compound; space group; system; functional; remark; result; expt.
TiW3N2; Imm2, No. 44; -; PET-OMat-S (machine-learned potential); -; lowest optical phonon at the zone centre (negative if imaginary) 100.6 cm⁻¹; -
Fe3C4; Fd-3m, No. 227; -; DFT (PBE); -; magnetic moment 0.44 μB per atom; -
monoclinic NiP2; C2/c; -0.8% biaxial strain in the (100) plane; DFT (PBEsol); -; "longest distance from P to its first shell of neighbours 2.224 Å; strain normal to the (100) plane 0.827 %"; -
ZrTi3N4; Imma, No. 74; -; DFT (PBEsol); -; volume 10.0 Å³ per atom; -
BaPbSn2O6; P4/mmm, No. 123; +0.5% uniaxial strain along [001]; DFT (PBE); -; "energy relative to the unstrained cell 0.207 meV/atom; uniaxial stress, positive in tension 1.059 GPa"; -
Mg2HfZrO6; I4/m, No. 87; -; DFT (PBE); -; "density 5.483 g/cm³; mean distance to the nearest neighbour 2.110 Å; lattice constant a 5.600 Å; lattice constant c 8.001 Å; mean distance from the Mg site to its 8 nearest neighbours 2.585 Å"; -
Sn5S3Se7; Cm, No. 8; -; r²SCAN+rVV10; doubtful: it includes the strain energy of another functional's geometry; formation energy -0.47 eV per atom; -
α-Sn; Fd-3m; -; DFT (PBEsol); -; "density 5.668 g/cm³; mean distance to the nearest neighbour 2.827 Å; lattice constant a 6.528 Å; mean distance from the Sn site to its 4 nearest neighbours 2.827 Å"; density = 5.75 g/cm³ (grey, diamond, 298 K), a = 6.49 Å (α (grey, cubic))
Ga3P2As; P3m1, No. 156; +0.8% biaxial strain in the (0001) plane; LDA+SOC; -; hole mass (harmonic mean over directions) 0.146 m_e; -
CoNiSi4; R-3m, No. 166; -; MACE-MPA-0 (machine-learned potential); -; volume 13.1 Å³ per atom; -
Pb3SnZr2O9; Cmmm, No. 65; at 12 GPa; MACE-MPA-0 (machine-learned potential); -; volume 13.7 Å³ per atom; -
strontium orthoplumbate; Pbam, No. 55; +0.75% uniaxial strain along [100]; DFT (PBEsol); -; "lattice constant a 6.196 Å; lattice constant b 10.05 Å; lattice constant c 3.506 Å; density 6.792 g/cm³; mean distance to the nearest neighbour 2.286 Å; shortest distance from Pb to its first shell of neighbours 2.129 Å"; Sr2PbO4 (orthorhombic Pbam): a = 6.159, b = 10.078, c = 3.502 Å (single crystal, single-crystal X-ray diffraction, on the paper's own axes)
Heusler MnNi2Sn; Fm-3m, No. 225; +1% uniaxial strain along [110]; MACE-MPA-0 (machine-learned potential); -; volume 14.0 Å³ per atom; unstrained MnNi2Sn (Fm-3m): volume = 13.85 Å³/atom (diffraction)
C14 CaMg2; -; -; MACE-MPA-0 (machine-learned potential); -; volume 28.4 Å³ per atom; volume = 28.74 Å³/atom (293 K, diffraction)
LaScPb; I4/mmm; -; DFT (PBEsol); -; lowest optical phonon at the zone centre (negative if imaginary) 51.49 cm⁻¹; -
wurtzite indium arsenide; -; -; DFT (PBE); -; volume 29.4 Å³ per atom; InAs (F-43m): volume = 27.79 Å³/atom (diffraction)
Ge4SSe3; Pm; at 4 GPa; hybrid DFT (HSE06); -; computed smallest direct gap 1.347 eV; -
CaCdCl4; -; 2D sheet, -1.5% uniaxial strain in its plane, at right angles to a shortest lattice vector; DFT (r2SCAN); -; computed band gap 4.72 eV; -
Ni4MnVO8; Imm2, No. 44; -; PBE+U; -; formation energy -1.60 eV per atom; -
SiSn; I-4m2, No. 119; at 1.5 GPa; GFN1-xTB (tight binding); -; volume 18.6 Å³ per atom; -
Mg3ZnSi4N8; P1; -; DFT (PBEsol); -; "lattice constant a 5.006 Å; lattice constant b 5.267 Å; lattice constant c 6.409 Å; density 3.564 g/cm³; mean distance to the nearest neighbour 1.824 Å"; -
Pt3CoGeSi3; Pm, No. 6; at 16 GPa; PW91; -; volume 13.9 Å³ per atom; -
MgCdSiGeO6; R3, No. 146; +1.5% biaxial strain in the (0001) plane; DFT (PBE); -; "lattice constant a 5.075 Å; lattice constant c 14.26 Å; density 5.221 g/cm³; mean distance to the nearest neighbour 1.909 Å; shortest distance from Ge to its first shell of neighbours 1.938 Å; longest distance from Ge to its first shell of neighbours 1.966 Å"; -
Li6MoO6; R-3; -; DFT (PBE); -; computed band gap 2.55 eV; -
ZrPCl; P-4m2; at 1 GPa; DFT (PBEsol); -; "lattice constant a 4.422 Å; lattice constant c 6.318 Å; density 4.239 g/cm³; mean distance to the nearest neighbour 2.605 Å; shortest distance from Cl to its first shell of neighbours 2.591 Å; longest distance from Cl to its first shell of neighbours 3.213 Å"; -
CdMnS2; P3m1, No. 156; -; DFT (PBEsol); not the ground state; "density 4.188 g/cm³; mean distance to the nearest neighbour 2.419 Å; lattice constant a 4.031 Å; lattice constant c 6.524 Å; mean distance from the S site to its 4 nearest neighbours 2.463 Å"; -
WMoSe2Te2; P3m1, No. 156; -0.75% uniaxial strain along [11-20]; RPBE; doubtful; electron effective mass 0.56 electron masses; -
ScBiFe2O6; R3, No. 146; -; PET-OMat-S (machine-learned potential); -; bulk modulus 137 GPa; -
Pb2NbSnO6; I4/m, No. 87; -; r²SCAN+rVV10; doubtful: it includes the strain energy of another functional's geometry; formation energy -1.93 eV per atom; -
LuOs2Si2; I4/mmm, No. 139; +1.5% biaxial strain in the (100) plane; DFT (r2SCAN); -; "lattice constant c 9.611 Å; density 12.22 g/cm³; mean distance to the nearest neighbour 2.528 Å; shortest distance from Si to its first shell of neighbours 2.375 Å; longest distance from Si to its first shell of neighbours 2.459 Å; strain normal to the (100) plane -1.245 %"; unstrained LuOs2Si2 (I4/mmm): a = 4.12, c = 9.573 Å
CdZnO2; P-6m2; -; DFT (PBEsol); doubtful; density of states within about 0.2 eV of the Fermi level 0.025 states/eV per atom; -
WMoSi2C4; P3m1, No. 156; P3m1 order with 10% unlike pairs; DFT (r2SCAN); doubtful: it includes the strain energy of another functional's geometry; formation energy 0.15 eV per atom; -